Simulation summary

crystal; symmetry; case; theory; remark; result; measured
1T-NbSe2; P-3m1; +2.4% axial strain along [11-20] at fixed cross-section; HSE06+D3(BJ); -; calculated bandgap energy 0.0 eV; unstrained NbSe2 (2H, P63/mmc): band gap = 0 eV (a metal, no gap)
CoNi3Si8; Cmmm; +2.25% equibiaxial strain in (010); vdW-DF; -; "DOS within ~0.4 eV of EF 0.260 states/eV per atom; total energy per atom referenced to zero strain 6.194 meV atom⁻¹; mean biaxial stress (tension positive) 3.158 GPa"; -
K2CdTiO4; I-4; shear strain of +2.25% between the [001] and [110] directions; PBEsol; -; average electron effective mass 0.67 m_0; -
Rb3MnO4; I-42m; -; PBEsol; -; V/N 20 A^3/atom; -
Cu8Al; I4/mmm; -; MACE-MPA-0 (machine-learned potential); without LO-TO splitting; maximum zone-center phonon frequency (no LO-TO splitting) 276 cm⁻¹; -
KReBr6; R-3; -; r²SCAN; -; "unit-cell parameter a 6.986 Å; lattice constant c 18.97 Å; theoretical density 4.379 g/cm3; average nearest-neighbor distance 2.593 Å"; -
Mg2BO3F; R-3c; -; r²SCAN; -; V/N 16 A^3/atom; Mg2BO3F (Pnma): volume = 9.69 Å³/atom (diffraction)
zircon ScVO4; -; ε_biax = +3% in the (110) plane, all other strains zero; PBEsol; -; mean biaxial stress (tension positive) 9.582 GPa; -
InSiS3; P-31m; +2% [1-100] uniaxial strain; MACE-MPA-0+D3(BJ) (machine-learned potential); -; "total energy per atom referenced to zero strain 2.507 meV atom⁻¹; stress along the uniaxial loading direction (positive for tension) 1.820 GPa"; -
Sc2Sn3N4; P-3m1; -; SevenNet-0 (machine-learned potential); -; lowest ω_opt(Γ) (< 0 if imaginary) -68.88 cm⁻¹; -
Co2AlPb2; P-3m1; -; PBEsol; -; B0 61 GPa; -
Y6AgIn5; Cmmm; +1.6% [001] uniaxial strain; MVS; -; DOS within ~0.4 eV of EF 0.497 states/eV per atom; -
USn; P63/mmc; -; optB86b-vdW; -; "DOS within ~0.2 eV of EF 2.491 states/eV per atom; ⟨vF⟩ 1.513 10⁵ m/s; spin polarization around the Fermi energy 43.14 %; maximum local spin moment 2.569 Bohr magnetons; total energy with respect to the P4/mmm structure 373.2 meV atom⁻¹"; -
CsSrBi; P4/nmm; 3 GPa; HSE06; -; "calculated lowest direct band-gap energy E_dir 1.723 eV; mh* (harmonic average over directions) 0.791 m_0; median optical transition energy 4.082 eV"; -
Cs2MoCl4IBr; I4mm; -; BEEF-vdW; -; magnetic moment per atom 0.2 Bohr magnetons per atom; -
TiTaNi2Al4; Pmm2; -; HSE06; -; V/N 14 A^3/atom; -
NbMoIr6; P-6m2; -; PET-OMAD-S (machine-learned potential); -; V/N 14 A^3/atom; -
ScPtAuCu; Pmmm; +2.25% biaxial strain in the (001) plane; HSE06; -; calculated bandgap energy 0.0 eV; -
MoAu5; Cmmm; -; BEEF-vdW; not the ground state; magnetic moment per atom 0.5 Bohr magnetons per atom; -
Ti2ZrRuN4; P-6m2; -; r²SCAN; -; calculated bandgap energy 0.0 eV; -
Mo3Co3Cu; R3m; 8 GPa; EAM (force field); -; V/N 13 A^3/atom; -
FeIr2Zn; P4/mmm; +3% equibiaxial strain in (001); MVS; -; "DOS within ~0.4 eV of EF 0.645 states/eV per atom; spin polarization around the Fermi energy -4.64 %; maximum local spin moment 3.254 Bohr magnetons"; -
VCoGe; P-43m; -; LAK; doubtful: it includes the strain energy of another functional's geometry; formation energy 0.1 eV per atom; -
C6H2Cl2O4; P21/c; 3 GPa; r²SCAN+D3(BJ); without LO-TO splitting; maximum zone-center phonon frequency (no LO-TO splitting) 3170 cm⁻¹; -